Computed values

| crystal | symmetry | system | method | remark | ΔHf [eV per atom] | experiment |
|---|---|---|---|---|---|---|
| Mg₄CdPdAs₄ | Pm, #6 | - | PBEsol | - | -0.42 | - |
| NaCuClBr | R3m, #160 | - | MACE-MPA-0 (machine-learned potential) | - | -1.01 | - |
| Mn₂Co₄SnSb | R-3m, #166 | - | r2SCAN | doubtful: it includes the strain energy of another functional's geometry | -0.18 | - |
| ZrHf₃Si₄ | Cmc2₁, #36 | 40% unlike-species pairs, Cmc21 ordering | PBEsol | - | -0.93 | - |
| MgZnAl4O8 | F-43m | - | MACE-MPA-0+D3(BJ) (machine-learned potential) | - | -3.03 | - |
| MnBPO₅ | P3₁21, #152 | - | PBE+U | - | -2.59 | - |
| TiW2S3Se3 | P3m1 | - | LDA | doubtful: it includes the strain energy of another functional's geometry | -0.78 | - |
| PtNiCu₂ | R3m, #160 | - | SevenNet-l3i5 (machine-learned potential) | - | 0.03 | - |
| SrCaO₂ | R-3m, #166 | - | LDA | - | -3.23 | - |
| Nb₃W₂Si₃ | P6₃/mcm, #193 | - | PBE | - | -0.43 | - |
| Mn₃Ni | Pm-3m, #221 | - | PBE | doubtful: it includes the strain energy of another functional's geometry | 0.05 | - |
| Al5PAs3Sb | R3m | - | SevenNet-l3i5 (machine-learned potential) | - | -0.44 | - |
| GaBP₂ | P3m1, #156 | - | PET-OMat-S (machine-learned potential) | - | -0.14 | - |
| AuAsZr₂O₆ | P4/mmm, #123 | - | PBEsol | - | -1.78 | - |
| InB₃N₃P | Pmm2, #25 | - | PBE+D3(BJ) | - | -0.06 | - |
| TiCoAl₂ | R-3m, #166 | - | SCAN | doubtful: it includes the strain energy of another functional's geometry | -0.21 | - |
| Li₄ReO₄ | I4/m, #87 | - | PBE | - | -1.75 | - |
| GaB₂PAs₂ | P3m1, #156 | - | r2SCAN | - | -0.14 | - |
| CSi₂O₆ | C222, #21 | - | r2SCAN | doubtful: it includes the strain energy of another functional's geometry | -2.26 | - |
| spinel CdAl₂O₄ | Fd-3m, #227 | - | r2SCAN | doubtful: it includes the strain energy of another functional's geometry | -2.74 | formation enthalpy = -1917 kJ/mol, or -2.838 eV/atom (298 K, Kubaschewski's thermochemical tables) |
| SnFeH2 | Cmmm | - | PBEsol | - | 0.47 | - |
| Pb₂SSe | P4/mmm, #123 | - | PBEsol | - | -0.54 | - |
| Sb₂RuFeO₆ | R3, #146 | - | r2SCAN | - | -1.24 | - |
| CSnO₄ | P2₁, #4 | - | LDA | doubtful: it includes the strain energy of another functional's geometry | -1.54 | - |